Calculated properties

Task: estimate the MACE-MPA-0 (machine-learned potential) result for GdYO2 (R3m).
Answer: elastic stiffness c44 26.01 GPa, Poisson's ratio from the Hill-averaged bulk and shear moduli 0.339, polycrystalline longitudinal sound velocity 4.529 km/s, isotropic aggregate V_S 2.235 km/s and Debye temperature Θ_D from the average sound velocity 278.8 K

Q: What does PET-MAD-S 1.6+D3(BJ) (machine-learned potential) give for ordered InSe0.5S0.5 (P-6m2, no. 187)?
A: The elastic stiffness c44 is 9.65 GPa.

Q: What does DFT (PBEsol) give for niobium arsenide (NbAs) (I41md, no. 109)?
A: The elastic stiffness c44 is 81.10 GPa, the Poisson's ratio from the Hill-averaged bulk and shear moduli is 0.279, the polycrystalline longitudinal sound velocity is 6.077 km/s, the isotropic aggregate V_S is 3.362 km/s and the Debye temperature Θ_D from the average sound velocity is 432.3 K.
Experimentally, NbAs (I41md) has a Debye temperature of 450 K (Weyl semimetal phase, single crystal, calorimetric, thermal relaxation calorimetry).

Task: estimate the GFN1-xTB (tight binding) result for wurtzite AsGa.
Answer: elastic stiffness c44 24.35 GPa

Task: estimate the PET-MAD-S 1.6 (machine-learned potential) result for ordered Sn0.5Ge0.2Si0.3 (R3m, no. 160).
Answer: elastic stiffness c44 24.43 GPa

Task: estimate the r2SCAN meta-GGA result for Cu3Au-type Ir3Ta.
Answer: elastic stiffness c44 271.2 GPa, Poisson's ratio from the Hill-averaged bulk and shear moduli 0.235, polycrystalline longitudinal sound velocity 5.559 km/s, isotropic aggregate V_S 3.271 km/s and Debye temperature Θ_D from the average sound velocity 438.8 K

Q: What does SevenNet-l3i5 (machine-learned potential) give for TiSiC2 (P3m1)?
A: The elastic stiffness c44 is 46.05 GPa, the Poisson's ratio from the Hill-averaged bulk and shear moduli is 0.364, the polycrystalline longitudinal sound velocity is 8.492 km/s, the isotropic aggregate V_S is 3.923 km/s and the Debye temperature Θ_D from the average sound velocity is 575.8 K.

Q: What does SevenNet-0 (machine-learned potential) give for chromium molybdenum nitride (CrMoN2) (P3m1, no. 156)?
A: The elastic stiffness c44 is 33.87 GPa, the Poisson's ratio from the Hill-averaged bulk and shear moduli is 0.401, the polycrystalline longitudinal sound velocity is 7.283 km/s, the isotropic aggregate V_S is 2.958 km/s and the Debye temperature Θ_D from the average sound velocity is 467.1 K.